DFT results

* BeCdSi2As4 (I-4, #82): DFT (PBEsol) (remark: without LO-TO splitting) ω_max(Γ) 479 cm-1
* intermetallic MgScGa2 (P4/mmm, #123): HSE06 hybrid DFT (remark: without LO-TO splitting) ω_max(Γ) 304 cm-1
* strontium cadmium iodide (Sr2CdI6) (P-31m, #162), P = 1.5 GPa: r²SCAN+D3(BJ) (remark: without LO-TO splitting) ω_max(Γ) 152 cm-1
* Cd2Pb2S3Se (Pmm2): PET-MAD-S 1.6 (machine-learned potential) (remark: without LO-TO splitting) ω_max(Γ) 260 cm-1
* intermetallic MgPtCuGa (F-43m, #216): SG4 (remark: without LO-TO splitting) ω_max(Γ) 301 cm-1
* geversite (PtSb2), (001)-plane biaxial strain: -1.5%: SevenNet-0 (machine-learned potential) (remark: without LO-TO splitting) ω_max(Γ) 162 cm-1 [experiment: unstrained PtSb2 (Pa-3): highest zone-centre phonon 202 cm⁻¹ (single crystal, 295 K, far-infrared reflectivity)]
* potassium barium molybdenum oxide (K2BaMo2O8) (R-3m, #166), [1-100] axis strained uniaxially by +1%: DFT (PBEsol) (remark: without LO-TO splitting) ω_max(Γ) 907 cm-1
* 2H-WSe2 (P63/mmc): r²SCAN+D3(BJ) (remark: without LO-TO splitting) ω_max(Γ) 311 cm-1 [experiment: highest zone-centre phonon 310 cm⁻¹ (resonant Raman scattering)]
* intermetallic VRh (Cmmm, #65), (100)-plane biaxial strain: +4.5%: r2SCAN meta-GGA (remark: without LO-TO splitting) ω_max(Γ) 317 cm-1
* tin aluminum selenide (SnAlSe) (P4/nmm, #129): HSE06 hybrid DFT (remark: without LO-TO splitting) ω_max(Γ) 181 cm-1
* Ti4WCu3 (P4/mmm): MACE-MPA-0 (machine-learned potential) (remark: without LO-TO splitting) ω_max(Γ) 231 cm-1
* intermetallic SrAuZn2Sn (I4mm, #107): WC (remark: without LO-TO splitting) ω_max(Γ) 193 cm-1
* Ba2La2Ag2SeS5 (Cm), on the lattice of Sr2La2Ag2SeS5: r2SCAN meta-GGA (remark: without LO-TO splitting) ω_max(Γ) 298 cm-1
* intermetallic Zr3AgZn2 (P4/mmm, #123): PET-MAD-S 1.6 (machine-learned potential) (remark: without LO-TO splitting) ω_max(Γ) 186 cm-1
* calcium tin selenide (CaSn2Se3) (Immm, #71), [001], [010] shear strain component = +1.5%: DFT (PBEsol) (remark: without LO-TO splitting) ω_max(Γ) 186 cm-1
* intermetallic Sc3ZnAl2 (P4/mmm, #123), (110)-plane biaxial strain: -3%: HSEsol (remark: without LO-TO splitting) ω_max(Γ) 332 cm-1
* Be2SnGeP4 (I-4, #82): PET-OMat-S+D3(BJ) (machine-learned potential) (remark: without LO-TO splitting) ω_max(Γ) 632 cm-1
* intermetallic TiMo4 (R-3m, #166): r2SCAN meta-GGA (remark: without LO-TO splitting) ω_max(Γ) 283 cm-1
* LiCu3 (Pm-3m), +1.2% shear strain between [110] and [001]: DFT (PBEsol) (remark: without LO-TO splitting) ω_max(Γ) 442 cm-1
* intermetallic HfVAl2 (I4/mmm, #139): r2SCAN meta-GGA (remark: without LO-TO splitting) ω_max(Γ) 323 cm-1
* Ag5Sn (P-62m), -2% biaxial strain in the (0001) plane: PET-OMat-S (machine-learned potential) (remark: without LO-TO splitting) ω_max(Γ) 142 cm-1
* Zr3S2Se4 (P3m1, #156): r²SCAN+D3(BJ) (remark: without LO-TO splitting) ω_max(Γ) 324 cm-1
* rubidium calcium chloride (RbCa2Cl5) (Immm, #71), [010], [100] shear strain component = +1.2%: r2SCAN meta-GGA (remark: without LO-TO splitting) ω_max(Γ) 256 cm-1
* intermetallic Ta2W4Mo (R-3m, #166): DFT (PBEsol) (remark: without LO-TO splitting) ω_max(Γ) 237 cm-1